First-principles data

* scandium copper selenide Sc2CuSe in #62: r2SCAN (remark: the magnetic order is undecided) largest local moment 0.08 Bohr magnetons, volume magnetization μ0M 0.05 T, Fermi-level spin polarization magnitude 5 %, E(lowest non-FM order) − E(FM) 1 meV per magnetic atom
* Cu2O(SO4) in C2/m: r2SCAN largest local moment 0.65 Bohr magnetons, volume magnetization μ0M 0.00 T, E(lowest non-FM order) − E(FM) -12 meV per magnetic atom [measured: ordered moment = 0.86 μB (monoclinic dolerophanite, for Cu, 1.5 K, neutron powder diffraction); CuS0.5O2.5 (alloy, C2/m): saturation moment per atom = 0.0575 μB (along b, 1.5 K, neutron diffraction)]
* lithium nickel manganese oxide Li4Ni3Mn5O16 in #10: HSE06 largest local moment 2.62 Bohr magnetons, volume magnetization μ0M 0.65 T
* europium cobalt silicide EuCo9Si2 in #141: r2SCAN largest local moment 6.72 Bohr magnetons, volume magnetization μ0M 0.46 T, Fermi-level spin polarization magnitude 50 %, E(lowest non-FM order) − E(FM) -42 meV per magnetic atom
* Na2CuFeO4 in P2/m: r2SCAN+U largest local moment 4.01 Bohr magnetons, volume magnetization μ0M 0.00 T, E(lowest non-FM order) − E(FM) -2 meV per magnetic atom
* Na5Mn3Sb2O10 in P1: r2SCAN+U (remark: the magnetic order is undecided) largest local moment 4.23 Bohr magnetons, volume magnetization μ0M 0.24 T, E(lowest non-FM order) − E(FM) -24 meV per magnetic atom
* Ac5Pd2O12 in C2/m: r2SCAN largest local moment 0.13 Bohr magnetons
* Mn-Ga compound Mn5Ga in #65: r2SCAN largest local moment 3.82 Bohr magnetons, E(lowest non-FM order) − E(FM) -146 meV per magnetic atom